{"compound": "Bi₂WO₆ (bismuth tungsten oxide)", "space_group": "No. 41", "system": "ε_[001] = -0.8%, uniaxial", "method": "SevenNet-0 (machine-learned potential)", "V/N [Å³ per atom]": 14, "measured": "unstrained Bi2WO6 (Pca21): volume 13.55 Å³/atom (diffraction)"}
{"compound": "ordered Cd₀.₂₅Zn₀.₇₅S₀.₅Se₀.₅", "space_group": "No. 35", "method": "DFT (PBE)", "lattice parameter a [Å]": 8.042, "lattice parameter b [Å]": 8.084, "c lattice constant [Å]": 5.702, "density [g cm⁻³]": 4.754, "mean nearest-neighbour distance [Å]": 2.429, "d_min(Zn–first shell) [Å]": 2.383}